trigonal ordered In0.25Ga0.75Se0.75S0.25 (space group P3m1); PBE+D3(BJ); bulk modulus B 30 GPa
GeSb2Se2Te2, As_{Te} center (site 1 of 2) in a sheet, substituted fraction x = 1/8; rVV10 (remark: doubtful); work function Φ 5.8 eV
tetragonal Ni3Fe (space group I4/mmm), (100) surface, 3.5 Å thick film; MACE-MPA-0 (machine-learned potential); surface energy σ 2.1 J/m^2
monoclinic ordered InSe0.75S0.25 (space group Cm), 2D sheet, 2-layer slab; r2SCAN+D3(BJ); ⟨d_NN⟩ 2.599 Å; thickness excluding van der Waals radii 13.78 Å; avg. interlayer spacing 8.404 Å
tetragonal rutile SnO2, N_{O} center, (001)-oriented, in-plane biaxial strain of -0.8%, 1 of 16 sites doped; DFT-LDA (remark: doubtful: it includes the strain energy of another functional's geometry); energy of substitution 4.4 eV
SnHgSe2 (space group Cm), sheet, 2 layers; PBE+D3(BJ) (remark: doubtful); electron affinity 4.6 eV
monoclinic Al6As2PSb3 (space group Cm), (010) surface, 18.7 Å thick film; DFT (PBEsol); electron affinity 4.4 eV
TaSnSe4 (space group C2/m); PBE+D3(BJ); heat of formation -0.6 eV atom⁻¹
AlAs, (110) surface, 8.1 Å thick film; r2SCAN+rVV10 (remark: doubtful: it includes the strain energy of another functional's geometry); surface energy σ 1.0 J/m^2
Sc2InN3, slab model of the (001) surface, ~10 Å thick ({110} of the parent cubic lattice), outermost Sc replaced by Al; HSE06 hybrid DFT; computed band gap E_g 1.0 eV
rocksalt PbTe, (001) surface, 12.9 Å thick film; DFT (PBEsol) (remark: doubtful: the k-points may have missed a band edge, or a crossing of bands); E_vac − E_VBM 4.7 eV; vs experiment: PbTe (Fm-3m): ionisation energy 5 eV (photoemission threshold)
β-Si3N4 (space group P63/m), (0001) surface, 5.9 Å film; GLLB-SC; computed minimum direct energy gap 4.694 eV; vs experiment: bulk Si3N4 (cubic spinel, Fd-3m): band gap 4.8 eV (powder, soft X-ray absorption and emission spectroscopy)
Li (space group R-3m), neutral Li vacancy, under +2% of biaxial strain in the (111) plane, 36-atom cell, from the pure elements; DFT-LDA; E_f 0.7 eV; vs experiment: Li (bcc, Im-3m): vacancy formation energy 0.48 eV
CsKPdF6 (space group F-43m); DFT-LDA; computed band gap E_g 2.2 eV
2H Cu3Al martensite, (001) surface, 4.6 Å thick film; DFT-LDA (remark: doubtful); density of states within about 0.2 eV of the Fermi energy 0.358 states/eV per atom
Heusler ScCu2In, (110) surface, 4.5 Å thick film; r2SCAN meta-GGA (remark: doubtful: it includes the strain energy of another functional's geometry); surface energy σ 1.4 J/m^2
monoclinic SbAsO4 (space group P21/m), 2D sheet, 1L; r2SCAN+D3(BJ); electron affinity 2.7 eV
trigonal ordered In0.25Ga0.75Se (space group P3m1), V_{Se}⁰ center (site 2 of 4), relative to the pure elements, supercell of 32 atoms; optB88-vdW (remark: doubtful: it includes the strain energy of another functional's geometry); E_f 2.8 eV
rhombohedral Y3TiO6 (space group R3); SevenNet-l3i5 (machine-learned potential); bulk modulus B 138 GPa
WC-type WN, (11-20) surface, 10.0 Å thick film; DFT (PBEsol); work function Φ 4.5 eV; vs experiment: WN (phase not stated): work function 5 eV (capacitor top electrode material)
CdZrS3 (space group R-3c); DFT (PBEsol) (remark: doubtful); ⟨d_NN⟩ 2.488 Å
TlInS2 (space group I222); DFT (PBEsol); heat of formation -0.3 eV atom⁻¹
hexagonal HfMoN2 (space group P-6m2); DFT-LDA; density of states within about 0.2 eV of the Fermi energy 0.445 states/eV per atom; average Fermi velocity 4.601 10⁵ m/s
TaS2, neutral S vacancy in a sheet, 36-atom cell, Ta-rich; PET-OMat-S (machine-learned potential); E_f 0.6 eV
rhombohedral ScAlO3 (space group R3c); PBE0; computed widest DOS gap near the Fermi level E_F 7.430 eV; computed HOMO-LUMO energy gap ΔE_HL 7.430 eV
Cd2PCl (space group P3m1), (11-20) surface, 4.3 Å film; DFT-LDA (remark: doubtful: it includes the strain energy of another functional's geometry); surface energy σ 0.2 J/m^2
rhombohedral WSSe (space group R3m), 2D sheet, 3-layer slab; DFT-LDA (remark: doubtful); E_vac − E_VBM 5.8 eV
trigonal ordered MoS0.5Se1.5 (space group P3m1), Se_{S}⁰ center, relative to the pure elements, supercell of 24 atoms; DFT-LDA (remark: doubtful: it includes the strain energy of another functional's geometry); E_f 0.6 eV
monoclinic ordered In0.8Al0.2As (space group Cm), V_{In}⁰ center (site 2 of 4), relative to the pure elements, supercell of 30 atoms; r2SCAN meta-GGA (remark: doubtful); E_f 3.7 eV
monoclinic Ni3Zn2Sn2 (space group C2/m), (001) surface, 14.1 Å thick film; DFT-LDA; work function Φ 4.2 eV
tetragonal Fe3RuZn2Ge2 (space group I4mm); DFT (PBEsol); net spin moment 0.4 Bohr magnetons per atom
orthorhombic FeCoB2 (space group Pmc21), (010) surface, 7.8 Å thick film; DFT (PBEsol); work function Φ 4.8 eV